{"formula": "Ti5Ta4Cu", "sg": "P4/mmm", "xc": "MACE-MPA-0 (machine-learned potential)", "E_f [eV/atom]": 0.06}
{"formula": "rhombohedral PbTaNbV2O11", "sg": "R3m", "case": "(0001) biaxial strain, ε = +2%", "xc": "r2SCAN", "lattice parameter a [angstrom]": 5.678, "unit cell dimension c [angstrom]": 26.78, "crystal density [g/cm³]": 5.058, "nearest-neighbor distance averaged over all atoms [angstrom]": 1.813, "distance from tantalum to the closest atom in its first coordination shell [angstrom]": 1.947, "maximum first-shell bond length around tantalum [angstrom]": 2.018}
{"formula": "Pb3MgSe4", "sg": "R-3m", "case": "-0.75% uniaxial strain along [1-100]", "xc": "PBEsol", "mean atomic volume [A^3/atom]": 26.3}
{"formula": "Ag4Mg5Tl", "sg": "P4/mmm", "case": "+4.5% biaxial strain in the (001) plane, other dimensions held", "xc": "PET-OMat-S (machine-learned potential)", "strain energy E_s [meV/atom]": 26.32, "average in-plane normal stress (+ tensile, − compressive) [GPa]": 4.271}
{"formula": "monoclinic IrN2", "sg": "P2_1/c", "case": "(100) biaxial strain, ε = -2.25%", "xc": "HSE06", "remark": "doubtful", "hole conductivity effective mass (directional harmonic mean) [m0]": 0.378}
{"formula": "tetragonal MnFe2Pt2Ni5", "sg": "P4mm", "xc": "PBEsol", "E_f [eV/atom]": -0.02}
{"formula": "C6H7NS3", "sg": "P21/m", "xc": "HSE06+D3", "mean atomic volume [A^3/atom]": 12.4}
{"formula": "monoclinic NiTa2Ge2", "sg": "C2/m", "xc": "r2SCAN", "lattice parameter a [angstrom]": 9.710, "lattice parameter b [angstrom]": 3.745, "unit cell dimension c [angstrom]": 9.299, "crystal density [g/cm³]": 12.57, "nearest-neighbor distance averaged over all atoms [angstrom]": 2.416, "cell angle beta (conventional cell) [°]": 117.9}
{"formula": "hexagonal TiV3C2N2", "sg": "P-6m2", "xc": "HSE06", "total magnetic moment per atom [Bohr magnetons per atom]": 0.46}
{"formula": "tetragonal MnCu4Cd5", "sg": "P4/mmm", "xc": "rSCAN", "remark": "doubtful", "degree of spin polarisation around E_F [%]": -10.70}
{"formula": "orthorhombic NaAcPb2S4", "sg": "F222", "xc": "HSE06", "energy relative to the I4/mmm ordering [meV/atom]": 21.38}
{"formula": "HgPd2Ag", "sg": "Fm-3m", "xc": "LDA (VWN)", "density of states within about 0.2 eV of the Fermi energy [states/eV per atom]": 0.277, "mean carrier speed at the Fermi energy [10⁵ m/s]": 7.763}
{"formula": "cubic AuSnSb", "sg": "P-43m", "xc": "PET-OMAD-S (machine-learned potential)", "G_H [GPa]": 3.45, "aggregate Young's modulus Y (VRH) [GPa]": 10.21, "elastic modulus C11 [GPa]": 97.55, "elastic modulus C12 [GPa]": 71.70, "elastic modulus C44 [GPa]": 0.79, "polycrystalline Poisson's ratio ν (Hill average)": 0.479}
{"formula": "B2 WMo", "sg": "Pm-3m", "case": "under biaxial strain of +2% in the (001) plane, other dimensions fixed", "xc": "LDA", "density of states within about 0.2 eV of the Fermi energy [states/eV per atom]": 0.541, "mean carrier speed at the Fermi energy [10⁵ m/s]": 6.252, "strain energy E_s [meV/atom]": 24.65, "average in-plane normal stress (+ tensile, − compressive) [GPa]": 13.63}
{"formula": "orthorhombic FeSeO4", "sg": "Cmcm", "xc": "HSE06", "remark": "not the ground state; doubtful: it relaxed to a cell whose proportions differ from the given one's by over 8%", "calculated electronic band gap [eV]": 0.00}
{"formula": "Bi2RuAlO6", "sg": "R-3m", "case": "on the lattice of Bi2RuFeO6", "xc": "PBEsol+U", "total magnetic moment per atom [Bohr magnetons per atom]": 0.10}
{"formula": "tetragonal Fe3Pt2Pd5", "sg": "P4/mmm", "xc": "MN15-L", "remark": "doubtful", "density of states within about 0.2 eV of the Fermi energy [states/eV per atom]": 0.626}
{"formula": "rhombohedral FePtF6", "sg": "R-3", "xc": "PBEsol", "density of states within about 0.2 eV of the Fermi energy [states/eV per atom]": 0.301, "degree of spin polarisation around E_F [%]": -99.98, "largest on-site spin moment [Bohr magnetons]": 3.736}
{"formula": "tetragonal PdNiSn4", "sg": "P4/mmm", "case": "uniaxial strain ε = +2.25% along [001]", "xc": "HSE06", "calculated electronic band gap [eV]": 0.00}
{"formula": "AlB2-type ZrB2", "case": "uniaxial strain ε = -1% along [1-100]", "expt.": "unstrained ZrB2 (P6/mmm): volume = 10.18 Å³/atom (diffraction)", "xc": "HSEsol", "mean atomic volume [A^3/atom]": 9.9}
{"formula": "tetragonal Mo2B", "sg": "I4/mcm", "case": "-0.5% uniaxial strain along [001]", "expt.": "unstrained Mo2B (I4/mcm): volume = 12.15 Å³/atom (diffraction)", "xc": "PBEsol", "mean atomic volume [A^3/atom]": 11.9}
{"formula": "Bi2S3", "sg": "P21/m", "expt.": "Bi2S3 (Pnma): bulk modulus = 36.6 GPa", "xc": "MACE-MPA-0 (machine-learned potential)", "bulk modulus B [GPa]": 22}
{"formula": "tetragonal Cs3NiO2", "sg": "P4_2/mnm", "xc": "SevenNet-0 (machine-learned potential)", "G_H [GPa]": 9.71, "aggregate Young's modulus Y (VRH) [GPa]": 24.62, "elastic modulus C11 [GPa]": 43.30, "elastic modulus C12 [GPa]": 14.36, "elastic modulus C13 [GPa]": 11.44, "elastic modulus C33 [GPa]": 16.68}
{"formula": "rhombohedral Lu6WO12", "sg": "R-3", "xc": "optB86b-vdW", "calculated smallest valence-to-conduction band gap at the same k-point [eV]": 2.873}
{"formula": "cubic Ba4Pd", "sg": "Pm-3m", "case": "lattice parameters set to Ba4Ni values", "xc": "PBEsol", "density of states within about 0.2 eV of the Fermi energy [states/eV per atom]": 0.858, "G_H [GPa]": 10.46, "aggregate Young's modulus Y (VRH) [GPa]": 26.42, "elastic modulus C11 [GPa]": 35.14, "elastic modulus C12 [GPa]": 10.30, "elastic modulus C44 [GPa]": 9.32}
{"formula": "tetragonal SnNi3", "sg": "I4/mmm", "expt.": "SnNi3 (Fm-3m): volume = 13.37 Å³/atom (diffraction)", "xc": "PBEsol", "mean atomic volume [A^3/atom]": 12.5}
{"formula": "triclinic Cu2ZnCdGa2S6", "sg": "P1", "case": "(001) biaxial strain, ε = -1.2%", "xc": "GW (G0W0 from PBE)", "calculated smallest valence-to-conduction band gap at the same k-point [eV]": 1.084}
{"formula": "monoclinic Co5Pd2Ni5", "sg": "C2/m", "case": "under biaxial strain of -3% in the (010) plane, other dimensions fixed", "xc": "PBEsol", "density of states within about 0.4 eV of the Fermi energy [states/eV per atom]": 1.104, "degree of spin polarisation around E_F [%]": -61.63, "largest on-site spin moment [Bohr magnetons]": 1.691, "strain energy E_s [meV/atom]": 34.35, "average in-plane normal stress (+ tensile, − compressive) [GPa]": -17.66}
{"formula": "hexagonal Cr2FeN", "sg": "P6_3/mmc", "xc": "PET-OMat-S (machine-learned potential)", "bulk modulus B [GPa]": 217}
{"formula": "hexagonal Co6TiSi4", "sg": "P-6m2", "case": "under an applied pressure of 2 GPa", "xc": "LDA", "density of states within about 0.4 eV of the Fermi energy [states/eV per atom]": 0.749}
{"formula": "tetragonal CuAl6", "sg": "I4/mmm", "case": "(001) biaxial strain, ε = -0.75%", "xc": "OFR2", "density of states within about 0.2 eV of the Fermi energy [states/eV per atom]": 0.356}
{"formula": "monoclinic CsKLaBiSe4", "sg": "P2/m", "xc": "sX-LDA", "calculated smallest valence-to-conduction band gap at the same k-point [eV]": 2.221}